crystal  symmetry  system  method  remark  result  experimental value
RhIr3O8  Cmmm  Bi substituting for Ir (site 2 of 2), 1 in 6  DFT (PBEsol)  -  density of states within about 0.4 eV of the Fermi energy 0.501 states/eV per atom  -
nickel diarsenide  -  (001) surface slab, t ≈ 9 Å, outermost Ni atoms replaced with Co  DFT (PBEsol)  -  theoretical energy gap 0.00 eV  -
nickel(II) oxide  R-3m  neutral H at an interstitial site (H$_{i}$), 28-atom supercell, O-rich conditions  PW91  doubtful: it includes the strain energy of another functional's geometry  formation energy E$_{f}$ 1.99 eV  -
MgSiN2  P3m1  Sb substituting for Si, 1 in 9  DFT (PBEsol)  -  unit cell dimension a 3.142 Å; c lattice constant 5.275 Å; average distance from the dopant site to its nearest neighbor 1.926 Å; lattice volume change on a per-atom basis 3.755 %  -
TaWSe$_{3}$Te  P3m1  -  r2SCAN+rVV10  doubtful  density of states within about 0.4 eV of the Fermi energy 0.428 states/eV per atom  -
ScLuSi$_{2}$O$_{7}$  C2  N substituting for O (N$_{O}$) (site 4 of 4), substituted fraction x = 1/21  PBEsol0  -  theoretical HOMO-LUMO energy gap ΔE$_{HL}$ 3.910 eV; total magnetization of the cell 1 Bohr magnetons; maximum spin magnetic moment on a single atom 0.537 Bohr magnetons  -
potassium hexafluorogermanate(10-10) slab  P-3m1  19.5 Å thick  HSE06@PBE  -  theoretical lowest direct band-gap energy E$_{dir}$ 8.364 eV  -
MgNaAs(001) slab  P4/nmm  7.2 Å thick  HSE03  -  theoretical lowest direct band-gap energy E$_{dir}$ 1.491 eV  -
β-tin nitride(0001) slab  -  6.9 Å thick  DFT (PBE)  -  theoretical energy gap 0.27 eV  bulk Sn3N4 (Fd-3m): band gap = 1.6 eV (powder, soft X-ray absorption and emission spectroscopy)
WTaSi$_{4}$  Cmmm  -  DFT (PBEsol)  -  formation energy per atom -0.47 eV atom⁻¹  -
cristobalite-type germania  P4$_{1}$2$_{1}$2  N substituting for O (N$_{O}$), substituted fraction x = 1/16  HSE06@PBE  doubtful  theoretical maximum bandgap in the neighbourhood of the Fermi energy 3.193 eV  undoped GeO2 (rutile, P42/mnm): band gap = 4.6 eV (single crystal, spectroscopic ellipsometry)
AlNaGe(100) slab  P4/nmm  10.5 Å thick  SCAN  doubtful: it includes the strain energy of another functional's geometry  surface energy σ 0.65 J m⁻²  -
ZrSiC2  P63mc  (11-20) surface, 8.4 Å film  DFT (PBE)  -  E$_{vac}$ − E$_{CBM}$ 3.02 eV  -
Te$_{11}$Se  P1  neutral O at an interstitial site (O$_{i}$), 36-atom supercell, Te-rich conditions  DFT (PBEsol)  -  formation energy E$_{f}$ -0.43 eV  -
ZnSiPAs  -  (11-20) surface slab, slab thickness of about 8 Å, surface indexed in the ordered cell  optB86b-vdW  -  E$_{vac}$ − E$_{CBM}$ 4.95 eV  -
ordered Hf$_{0.25}$Ti$_{0.75}$O$_{2}$  Cm  N substituting for O (N$_{O}$) (site 1 of 8), substituted fraction x = 1/24  PBE+U  -  total magnetization of the cell 1 Bohr magnetons; maximum spin magnetic moment on a single atom 0.708 Bohr magnetons  -
C40 NbSi2  P6422  (0001) surface, 8.8 Å film  DFT (PBE)  -  vacuum work function 3.98 eV  NbSi2 (P6222): work function = 4.19 eV (298 K)
ordered In$_{0.25}$Ga$_{0.25}$Al$_{0.5}$N  P-42m  C substituting for N (C$_{N}$), substituted fraction x = 1/16  PBE0@PBE  doubtful  theoretical maximum bandgap in the neighbourhood of the Fermi energy 1.760 eV; theoretical HOMO-LUMO energy gap ΔE$_{HL}$ 1.760 eV  -
Hg2AsI  R3m  (11-20) surface, 6.7 Å film  DFT-LDA  -  E$_{vac}$ − E$_{CBM}$ 4.22 eV  -
Hf2Pt2SeS3Te4  -  sheet  HSEsol  doubtful: the step to a band edge, which was taken from another method's bands, may not hold here  theoretical energy gap 0.27 eV  -
alpha-tin monoxide  -  isolated sheet, 2 monolayers  DFT-LDA  -  cleavage energy 0.51 J m⁻²  -
HfZrO4  P21  (100) surface, 15.1 Å film  SevenNet-0+D3(BJ) (machine-learned potential)  -  surface energy σ 1.80 J m⁻²  -
w-boron nitride(10-10) slab  -  11.0 Å thick  WC  -  E$_{vac}$ − E$_{CBM}$ 2.69 eV  BN (cubic, F-43m): electron affinity = -0.3 eV
CuAg3Br4  P-43m  -  PET-MAD-S 1.6 (machine-learned potential)  -  formation energy per atom -0.49 eV atom⁻¹  -